DFT results

Formula & Space group & Case & Functional & Remark & Volume [Å³ per atom] & measured \\
\hline
AuAlCl$_{2}$Br$_{2}$ & Cm, No. 8 & - & PBE+D3(BJ) & - & 25.9 & - \\
NbAs2 & I4/mmm & - & PBE & - & 16.9 & NbAs2 (C2/m): volume 18.01 Å³/atom (295 K, diffraction) \\
LiAlSe2 & R3m, No. 160 & - & PBE+D3(BJ) & - & 22.4 & - \\
Mg$_{2}$CdIn$_{2}$SiO$_{8}$ & Cm, No. 8 & +1.6% (001) biaxial strain & PBE & - & 12.5 & - \\
MgCo$_{3}$O$_{4}$ & Amm2, No. 38 & - & rigid-ion Morse (force field) & not the ground state & 12.5 & - \\
CrMnCuGa & P4mm, No. 99 & at 12 GPa & CHGNet 0.3.0 (machine-learned potential) & - & 12.0 & - \\
Hf3Ti3CN5 & P2/m & - & PBE & - & 11.0 & - \\
TiZr & Pmmn & - & PBEsol & - & 19.7 & - \\